DFT results

PBE gives SrPbTi2O6 (I4mm) a density of 6.285 g/cm³, an average distance from each atom to its closest neighbor of 2.028 Å and a lattice parameter a of 5.534 Å.

HSE06@PBE gives SnGeSi2O8 (Pm) (-1.5% biaxial strain in the (001) plane) a calculated E_gap of 4.44 eV.

PBEsol gives Nb2CrMnP2 (Pmn2_1) a longest Mn–X distance (X = first-shell neighbor) of 2.927 Å.

PBEsol gives NbTi3Si8 (Pmm2) a lattice parameter a of 3.519 Å, a b of 3.570 Å, a unit-cell edge length c of 13.44 Å, a density of 4.536 g/cm³ and an average distance from each atom to its closest neighbor of 2.495 Å.

PBEsol predicts that Al2AsSb (P3m1) (biaxially strained by +2% in the (0001) plane) has a cell volume per atom of 26.8 Å³/atom.

PBEsol gives HfTiO4 (hafnium titanate) (C2/m) (biaxially strained by +1.6% in the (001) plane) a cell volume per atom of 12.8 Å³/atom.

PBE predicts that TaNbBi2 (Imm2) (remark: doubtful: it includes the strain energy of another functional's geometry) has a heat of formation of 0.43 eV/atom.

PET-OMat-S (machine-learned potential) predicts that ZrPdGe2 (Pmc2_1) (remark: without LO-TO splitting) has a highest phonon wavenumber at q = 0 (without LO–TO splitting) of 229 1/cm.

rev-vdW-DF2 predicts that 3R-MoSSe (R3m) has a heat of formation of -0.84 eV/atom.

SevenNet-l3i5 (machine-learned potential) gives MoCrB4 (P6/mmm) (uniaxial strain ε = +0.75% along [1-100]) a cell volume per atom of 8.2 Å³/atom.

PBEsol predicts that Cr5FeSe3Te3 (P3m1) (biaxially strained by -1.5% in the (0001) plane) has a cell volume per atom of 18.1 Å³/atom.

MACE-MPA-0 (machine-learned potential) gives Ca3In3CdPb (R-3m) a single-crystal elastic constant C44 of 17.12 GPa, a νH of 0.323, a longitudinal sound velocity vl (polycrystalline) of 2.799 km/s, a transverse elastic wave velocity in the polycrystal of 1.431 km/s and a Debye temperature from elastic wave velocities of 155.1 K.

r2SCAN predicts that hexagonal tungsten silicide (P6_222) (biaxially strained by +2.4% in the (0001) plane) (remark: doubtful: so small a gap may close between the k-points) has a calculated E_gap of 0.06 eV. When WSi2 (hexagonal, P6222) is measured, the band gap is 0.4 eV (film, resistivity vs temperature).

PET-OMat-S (machine-learned potential) predicts that RuV2WO10 (Pmn2_1) (biaxially strained by +3% in the (001) plane) has a cell volume per atom of 17.2 Å³/atom.

HSE06 gives NaScO2 (I4_1/amd) a calculated E_gap of 5.33 eV.

PET-MAD-S 1.6+D3(BJ) (machine-learned potential) gives Sn2Ge2SSe7 (Cm) a VRH shear modulus G of 17.83 GPa and an E_VRH of 46.24 GPa.

r2SCAN gives Ta3Nb3C4 (P3m1) (remark: doubtful: the average over energy may be far from the value at the Fermi level itself, and can even change the other way) a density of electronic states g(E) within roughly 0.2 eV on either side of the Fermi level of 0.583 states/eV per atom.

PBE predicts that InBAs2 (P3m1) has a cell volume per atom of 21.1 Å³/atom.

HSEsol predicts that AgCuHgI4 (P222) has a calculated E_gap of 1.58 eV.

PBE gives Cs2PbF6 (Fm-3m) (remark: doubtful) a hole conductivity effective mass (directional harmonic mean) of 9.320 m_e.

SCAN gives Ca2SeTe (R3m) a cell volume per atom of 39.3 Å³/atom.

r2SCAN predicts that W5Mo2 (Fmmm) has a calculated E_gap of 0.00 eV.

PW91 gives InAlPAs (Pmm2) (biaxially strained by +0.75% in the (001) plane) a strain-induced change in total energy of 0.732 meV per atom and an average of the two in-plane principal stresses (tension taken as positive) of 0.709 GPa.

r2SCAN predicts that SrBaHf2O6 (P4/mmm) (remark: doubtful) has a hole conductivity effective mass (directional harmonic mean) of 1.248 m_e.

PBEsol gives MnFePtCo (P4mm) (remark: doubtful) a magnetization M of 0.00 Bohr magnetons per atom.

PBE predicts that Al5InN6 (P-3m1) has a calculated minimum direct band gap of 3.553 eV.

PBEsol gives ZrPdSn (F-43m) (+0.75% biaxial strain in the (111) plane) a cell volume per atom of 21.1 Å³/atom. In the lab, unstrained ZrPdSn (F-43m) shows a volume of 21.05 Å³/atom (diffraction).

HSE06@PBE gives thortveitite-type indium pyrosilicate (biaxially strained by +1% in the (001) plane) a calculated minimum direct band gap of 4.612 eV.

r2SCAN gives SrBaZr2O6 (P4/mmm) a calculated E_gap of 3.79 eV.

HSE06@PBE predicts that InP (indium monophosphide) (biaxially strained by -2% in the (001) plane) has a calculated minimum direct band gap of 1.102 eV. Experimentally, unstrained InP (cubic (-43m), F-43m) has a band gap of 1.35 eV.

PBE gives InAl3SbAs3 (R3m) a heat of formation of -0.31 eV/atom.

PBE+U predicts that SrNi2Al2O6 (I4/mcm) has a magnetization M of 0.00 Bohr magnetons per atom.